According to PET-OMat-S (machine-learned potential), MnCo2Pt9 (P4/mmm, No. 123) has an average volume per atom of 15 A^3/atom. At the HSE06 hybrid DFT level, Hf4AuGeC2 (P-6m2, No. 187) ((0001)-plane biaxial strain: -3%) shows a D(E) averaged from about 0.2 eV below to about 0.2 eV above E_F of 0.406 states/eV per atom, an E(ε) − E(0) of 30.38 meV/atom and a mean in-plane normal stress in the tension-positive convention of -10.53 GPa. At the PET-OMat-S (machine-learned potential) level, BaSr4Sc (Amm2, No. 38) shows a formation energy per atom of 0.2 eV per atom. At the r2SCAN+D3(BJ) level, C8H6N2O2S4 (P-1, No. 2) (at 1 gigapascals) (remark: doubtful: the cell isn't fully relaxed) shows a harmonic mean of the directional hole effective masses of 0.666 m_0. According to r2SCAN+rVV10, Li2Ba7Pb2P12O40 (P-1, No. 2) has a formation energy per atom of -2.8 eV per atom. According to mBJ, YScTl2S4 (P2/m, No. 10) has a calculated energy gap of 1.8 eV. At the MS2 level, LiO (F-43m) shows a formation energy per atom of -0.6 eV per atom. In experiments on Li2O2 (P63/mmc), the formation enthalpy is -151.9 kcal/mol, or -1.647 eV/atom (298 K). At the SevenNet-0 (machine-learned potential) level, Nb7Mo (P4/mmm, No. 123) shows a K_0 of 192 GPa. According to vdW-DF-C09, C6H14AuN4O12 (P-1, No. 2) has a calculated energy gap of 0.0 eV. According to r2SCAN meta-GGA, Sn5Ge3O8 (I4mm, No. 107) has a harmonic mean of the directional hole effective masses of 1.303 m_0 and a median of the energy distribution of optical transitions of 4.874 eV. According to PET-MAD-S 1.6 (machine-learned potential), In3BAl2Sb6 (Pmm2, No. 25) has a Voigt–Reuss–Hill shear modulus of 25.05 GPa, an E_VRH of 64.46 GPa, a Hill-averaged Poisson ratio of 0.287, a hardness (Vickers, empirical estimate) of 3.783 GPa, a longitudinal sound velocity v_l (polycrystalline) of 3.979 km s⁻¹ and a shear sound speed (polycrystalline) of 2.176 km s⁻¹. According to HISS, PbHg3S4 (P-43m, No. 215) has an effective mass of electrons of 0.39 m_0. According to MACE-MPA-0 (machine-learned potential), Fe3CoNi8 (C2/m, No. 12) has an average volume per atom of 11 A^3/atom. According to PBEsol+D3, InSnO3 (P-31m, No. 162) has a calculated E_g^dir of 1.061 eV. According to HSE06 hybrid DFT, Cs2NaCoC6N6 (Fm-3m, No. 225) ((001)-plane biaxial strain: +3.6%) has a calculated E_g^dir of 6.754 eV, an E(ε) − E(0) of 7.074 meV/atom and a mean in-plane normal stress in the tension-positive convention of 1.401 GPa. According to vdW-DF2, Ag2MgI4 (Cmmm, No. 65) has a Voigt–Reuss–Hill shear modulus of 10.48 GPa, an E_VRH of 27.94 GPa, a Hill-averaged Poisson ratio of 0.334, a longitudinal sound velocity v_l (polycrystalline) of 2.874 km s⁻¹ and a shear sound speed (polycrystalline) of 1.437 km s⁻¹. According to vdW-DF3-opt2, Ta2MoWSi2C6 (Cm, No. 8) has a D(E) averaged from about 0.4 eV below to about 0.4 eV above E_F of 0.425 states/eV per atom. According to SOGGA, Pb4SnS5 (R-3m, No. 166) (strained +6.75% in shear between [11-20] and [1-100]) has an E(ε) − E(0) of 12.72 meV/atom and a shearing stress (τ) of 2.390 GPa. According to SOGGA, Ga5N3As2 (Cm, No. 8) has a D(E) averaged from about 0.2 eV below to about 0.2 eV above E_F of 0.060 states/eV per atom. According to r2SCAN meta-GGA, Co4Ag3 (I4/mmm, No. 139) (remark: doubtful: it relaxed to a cell whose proportions differ from the given one's by over 8%) has a formation energy per atom of 0.2 eV per atom. At the DFT (PBEsol) level, CuAuIn3 (P2/m, No. 10) shows a D(E) averaged from about 0.2 eV below to about 0.2 eV above E_F of 0.377 states/eV per atom. According to r2SCAN meta-GGA, Cd2ZnS2Te (P3m1, No. 156) (+0.75% uniaxial deformation along [1-100]) has a mean transverse normal strain of -0.246 %. According to rVV10, C17H15NO4 (P1, No. 1) (at 3 gigapascals) has an average volume per atom of 8 A^3/atom. In experiments on C17H15NO4 (P1) at ambient pressure, the volume is 10.02 Å³/atom (293 K, diffraction). According to HISS+SOC, C10H10AgN2S8 (P-1, No. 2) (remark: doubtful: the result may owe much to the strain of another method's geometry) has a calculated energy gap of 0.0 eV.